Computed values

Within PBEsol, anti-CdCl2-type cesium oxide ((0001) in-plane biaxial strain of -1.2%) is found to have a directionally averaged hole effective mass (harmonic mean) of 2.293 mₑ, an E_strain of 0.987 meV atom⁻¹ and an average in-plane stress (tensile positive) of -0.356 GPa.
Within r2SCAN, hafnium oxide in #29 (at 9 gigapascals) is found to have a V/N of 10.6 Å³ per atom. In experiments on HfO2 (P21/c) at ambient pressure, the volume is 11.53 Å³/atom (diffraction).
Within PBEsol, rock-salt hafnium nitride in #225 is found to have a density of states within about 0.2 eV of the Fermi energy of 0.303 states/eV per atom, an average Fermi velocity of 10.95 10⁵ m/s, a modulus of rigidity (Hill average) of 166.2 GPa, an E_VRH of 417.6 GPa, an elastic tensor component C11 of 638.1 GPa and an elastic tensor component C12 of 109.6 GPa. Experiment gives it a shear modulus of 202 GPa (cubic), a Young's modulus of 420 GPa (ceramic, 298 K, 5% porosity), a C11 of 679 GPa (295 K, neutron scattering) and a C12 of 119 GPa (rock salt).
Within PBEsol, O₅SnW in #9 is found to have an enthalpy of formation of -1.87 eV atom⁻¹.
S₁₀Ta₃V in #99 was studied in PBE, where its a-axis lattice constant equals 6.414 angstrom, its unit-cell edge length c equals 11.34 angstrom, its ρ_calc equals 3.254 g/cm3, its average distance from each atom to its closest neighbor equals 2.294 angstrom, its minimum first-shell distance around Ta equals 2.231 angstrom and its longest Ta bond length in the first coordination shell equals 2.364 angstrom.
AlIn₂Sb₃ in #119 ((001) in-plane biaxial strain of +1%) was studied in r2SCAN, where its lowest optical-branch frequency at the BZ center (negative for an imaginary mode) equals 42.54 cm^-1.
Cr₃FeO₆ in #146 ((0001) in-plane biaxial strain of -3%) was studied in rigid-ion Morse (force field), where its E_strain equals 23.01 meV atom⁻¹ and its average in-plane stress (tensile positive) equals -13.05 GPa.
θ-tantalum nitride in #187 was studied in PET-MAD-S 1.6 (machine-learned potential) (remark: without LO-TO splitting), where its highest optical phonon frequency at Γ equals 502 cm^-1.